{"formula": "hexagonal Ni3Sn", "case": "uniaxially strained by -1.2% along [1-100]", "measured": "unstrained Ni3Sn (P63/mmc): volume = 12.89 Å³/atom (diffraction)", "xc": "HSE", "atomic volume [Å³/atom]": 12.4}
{"formula": "monoclinic HfWS2Se2", "sg": "C2/m, No. 12", "xc": "r2SCAN+rVV10", "crystallographic density Dx [g/cc]": 7.597, "mean NN distance [angstrom]": 2.494, "a [angstrom]": 13.58, "lattice parameter b [angstrom]": 3.475, "unit-cell edge length c [angstrom]": 6.018, "∠(a, c) of the conventional cell [deg]": 115.9}
{"formula": "rhombohedral PdAu2Sn4", "sg": "R-3m, No. 166", "xc": "HISS+SOC", "electronic DOS in a window of about ±0.2 eV centered on the Fermi energy [states/eV per atom]": 0.341}
{"formula": "monoclinic Ta4Ni7Ir", "sg": "C2/m, No. 12", "xc": "GGA-PBEsol", "atomic volume [Å³/atom]": 13.0}
{"formula": "TiIrGe", "sg": "P-6m2", "case": "+1.5% uniaxial strain along [0001], other dimensions held", "measured": "unstrained TiIrGe (Pnma): band gap = 0 eV (a metal, no gap)", "xc": "HSE", "calculated band-gap energy [eV]": 0.00}
{"formula": "monoclinic KNaTl2I4", "sg": "P2/m, No. 10", "case": "uniaxially strained by -3% along [100]", "xc": "r²SCAN", "maximum first-shell Na–neighbour separation r_max [angstrom]": 3.356, "avg. transverse strain εT [%]": 1.093}
{"formula": "hexagonal Zr4InAl", "sg": "P-6m2, No. 187", "xc": "r²SCAN", "formation energy per atom [eV atom⁻¹]": -0.37}
{"formula": "ZrCo3B", "sg": "Pm-3m", "xc": "MACE-MPA-0 (machine-learned potential)", "Voigt–Reuss–Hill shear modulus [GPa]": 90.85, "Hill-averaged Young's modulus [GPa]": 236.6, "elastic tensor component C11 [GPa]": 389.0, "elastic tensor component C12 [GPa]": 104.7, "elastic tensor component C44 [GPa]": 66.79, "Poisson's ratio (Voigt–Reuss–Hill average)": 0.302}
{"formula": "Mg2ZnO3", "sg": "P4/nmm", "xc": "HSE", "calculated band-gap energy [eV]": 4.11}
{"formula": "Mg2Rh3In", "sg": "Cmmm", "case": "-2.25% uniaxial strain along [100]", "xc": "r²SCAN", "electronic DOS in a window of about ±0.2 eV centered on the Fermi energy [states/eV per atom]": 0.372, "strain energy Es [meV atom⁻¹]": 4.820, "σ (uniaxial, tension positive) [GPa]": -4.483}
{"formula": "tetragonal NaGaSnO4", "sg": "I-4, No. 82", "xc": "DFT-LDA", "remark": "doubtful: it relaxed to a cell whose proportions differ from the given one's by over 8%", "atomic volume [Å³/atom]": 15.0}
{"formula": "tetragonal BeAl2SiAs4", "sg": "I-42m, No. 121", "xc": "PET-OMat-S (machine-learned potential)", "minimum optical phonon frequency ω_min at the Γ point (imaginary modes negative) [1/cm]": 108.1}
{"formula": "tetragonal NiRhCo8", "sg": "P4/m, No. 83", "xc": "GGA-PBEsol", "bulk modulus [GPa]": 234}
{"formula": "Al4Te3SeAt4", "sg": "P1", "xc": "HSE06+D3", "calculated band-gap energy [eV]": 2.04}
{"formula": "monoclinic In2AlGaP2Sb2", "sg": "Cm, No. 8", "xc": "PET-OMAD-S (machine-learned potential)", "atomic volume [Å³/atom]": 26.8}
{"formula": "rhombohedral In2Ga3NAs4", "sg": "R3m, No. 160", "xc": "SOGGA", "remark": "without LO-TO splitting", "ω_max(Γ) [1/cm]": 566}
{"formula": "tetragonal Tl2Ga2AlAs5", "sg": "I-4m2, No. 119", "xc": "HISS", "calculated band-gap energy [eV]": 0.68}
{"formula": "Nb3N", "sg": "P-6m2", "case": "on the lattice of Re3N", "xc": "r²SCAN", "remark": "without LO-TO splitting", "ω_max(Γ) [1/cm]": 731}
{"formula": "Zn2SiGeSe6", "sg": "R3", "case": "-0.75% uniaxial strain along [0001]", "xc": "rVV10", "atomic volume [Å³/atom]": 23.0}
{"formula": "Pb2CdSn3Se6", "sg": "C2/m", "xc": "r²SCAN", "atomic volume [Å³/atom]": 27.7}
{"formula": "tetragonal Ga4P2AsSb", "sg": "I-4, No. 82", "xc": "PET-OMAD-S (machine-learned potential)", "elastic tensor component C44 [GPa]": 54.46, "Poisson's ratio (Voigt–Reuss–Hill average)": 0.242, "Vickers hardness HV from an empirical formula [GPa]": 6.203, "polycrystalline longitudinal elastic wave velocity vl [km s⁻¹]": 4.942, "S-wave velocity of the polycrystalline material [km s⁻¹]": 2.881, "Debye temperature derived from elastic moduli [K]": 336.8}
{"formula": "orthorhombic MgSO4 (magnesium sulfate)", "sg": "Cmcm, No. 63", "xc": "GGA-PBEsol", "Voigt–Reuss–Hill shear modulus [GPa]": 52.08, "Hill-averaged Young's modulus [GPa]": 126.3, "Poisson's ratio (Voigt–Reuss–Hill average)": 0.213, "polycrystalline longitudinal elastic wave velocity vl [km s⁻¹]": 6.879, "S-wave velocity of the polycrystalline material [km s⁻¹]": 4.156}
{"formula": "tetragonal Be2CuInS4", "sg": "I-42m, No. 121", "xc": "GW (G0W0 from PBEsol)", "calculated band-gap energy [eV]": 2.55}
{"formula": "tetragonal Sn4ZnSe5", "sg": "I4, No. 79", "xc": "PET-OMAD-S (machine-learned potential)", "remark": "without LO-TO splitting", "ω_max(Γ) [1/cm]": 150}